According to vdW-DF3-opt2, Ge3SeTe2 (space group P3m1) has a mean atomic volume of 25.8 Å³/atom.

At the DFT-r2SCAN level, LaAlO3 (space group P21/m) shows a mean atomic volume of 14.1 Å³/atom. As measured, LaAlO3 (Pm-3m) has a volume of 11.11 Å³/atom (diffraction).

According to DFT-PBEsol, MgPbZn2Se2S2 (space group Cm) has a B0 of 52 GPa.

At the DFT-PBEsol level, Al3PAsSb (space group P3m1) shows a formation energy of -0.31 eV per atom.

According to BEEF-vdW, ordered W0.125Mo0.875 (space group Fm-3m) has a mean atomic volume of 16.2 Å³/atom.

According to DFT-PBEsol, Sr2Cu2BiSb (space group P-4m2) has a B0 of 50 GPa.

At the PET-OMat-S (machine-learned potential) level, WTeO6 (space group P6/mmm) (ε_biax = -1.2% in the (11-20) plane) shows an energy relative to the unstrained structure of 5.744 meV/atom and a half-trace of the in-plane stress tensor (compression negative) of -5.117 GPa.

According to DD-RSH-CAM, Y3GaO6 (space group Cmc2_1) has a lowest photon energy hν with α ≥ 10 μm⁻¹ of 7.468 eV, a reflectance R at λ = 589 nm of 8.651 %, a n(589 nm) of 1.833, an extinction coefficient κ (λ = 589 nm) of 0.000, a n(193 nm) of 2.102 and an extinction coefficient κ (λ = 193 nm) of 0.000.

According to BEEF-vdW, Fe2AlGe (space group Fmm2) (spins alternating (010) planes) (remark: doubtful) has a net spin moment of 0.00 μB/atom.

At the PET-OMat-S (machine-learned potential) level, CuGe4Se3Te2 (space group I4mm) (external pressure of 1 GPa) shows a mean atomic volume of 23.3 Å³/atom.

At the DFT-PBEsol level, FrKMnF5 (space group Pmmm) shows a formation energy of -2.67 eV per atom.

At the EAM (force field) level, Mo5Ag3 (space group Cmm2) shows a mean atomic volume of 16.5 Å³/atom.

According to OFR2, TcCuF6 (space group R-3) (ε_biax = -0.75% in the (0001) plane) (remark: doubtful: the average over energy may be far from the value at the Fermi level itself, and can even change the other way) has an electronic DOS in a window of about ±0.2 eV centered on the Fermi energy of 1.472 states/eV per atom.

According to DFT-r2SCAN, 2H-silicon carbide (space group P6_3mc) has a Debye characteristic temperature from elastic data of 1191 K. As measured, SiC (3C, F-43m) has a Debye temperature of 1200 K (300 K).

At the CHGNet 0.3.0 (machine-learned potential) level, Si2CGe (space group Pmc2_1) (remark: doubtful: it relaxed to a cell whose proportions differ from the given one's by over 8%) shows a mean atomic volume of 14.9 Å³/atom.

According to MACE-MPA-0 (machine-learned potential), Ti3Al3CN5 (space group P3m1) (remark: without LO-TO splitting) has a maximum zone-center phonon frequency (no LO-TO splitting) of 749 cm^-1.